Simulation summary

compound, space group, system, theory, computed E_g [eV], experimental value
rhombohedral GaTe, "R3m, #160", "2D slab, thickness of 2 layers", r2SCAN+D3(BJ), 1.28, "GaTe (C2/m): band gap 1.67 eV (nanostructure, 4 layers, room-temperature photoluminescence peak)"
monoclinic Pb₂Si₃CGe₄, "Cm, #8", -, DFT (PBE), 0.00, -
tetragonal CaPd₂As₂(100) slab, "I4/mmm, #139", thickness t = 8.7 Å, revPBE, 0.00, "bulk CaPd2As2 (ThCr2Si2 type, collapsed tetragonal, I4/mmm): band gap 0 eV (a metal, no gap)"
graphite (C), "P6₃/mmc, #194", "2D slab, thickness of 2 layers", HSE03, 0.00, "C (P63/mmc): band gap 0.0 eV (film, 1 layer, electrical transport in field-effect transistors)"